Calculated properties

When the (001) surface plane of monoclinic ScWN3 (scandium tungsten nitride) (#11) (7.5 Å film) is calculated with r2SCAN, the electron affinity (EA) is 3.30 eV.
When a 2D sheet of monoclinic Ga4Se3S (#8) (2 layers) is calculated with r2SCAN+D3(BJ) (remark: doubtful), the hole effective mass (harmonic mean over directions) is 3.600 m_0.
When monoclinic ZnAs2 is calculated with r2SCAN, the lattice parameter a is 9.262 Å, the lattice constant b is 7.696 Å, the lattice parameter c is 8.022 Å and the β (conventional cell) is 102.5 °. As measured, it has a = 9.287, b = 7.691, c = 8.01 Å (X-ray diffraction, on the paper's own axes).
When the (010) surface plane of bowieite (Rh2S3) (11.9 Å film) is calculated with HSE06, the calculated bandgap energy is 0.66 eV. When bulk Rh2S3 (orthorhombic, Pbcn) is measured, the band gap is 0.8 eV (thermal gap).
We ran r2SCAN on Sc_{Ti} (site 1 of 3) in trigonal Ti3Ta4NbC4 (titanium tantalum niobium carbide) (#156) (8.33% Sc) and found that its density of states within about 0.4 eV of the Fermi energy is 0.606 states/eV per atom.
We ran r2SCAN on CaAlAsO (P63mc) and found that its mean atomic volume is 18.5 Å3/atom.
We ran HSE06 on tetragonal SnGe4C(100) surface (#119) (7.6 Å film, hydrogen-capped) and found that its valence band maximum below the vacuum level is 4.03 eV.
When C_{N} (site 3 of 3) in trigonal Sc3In2AlN6 (scandium indium aluminum nitride) (#164) (1 in 18) is calculated with r2SCAN, the energy of substitution is 3.86 eV.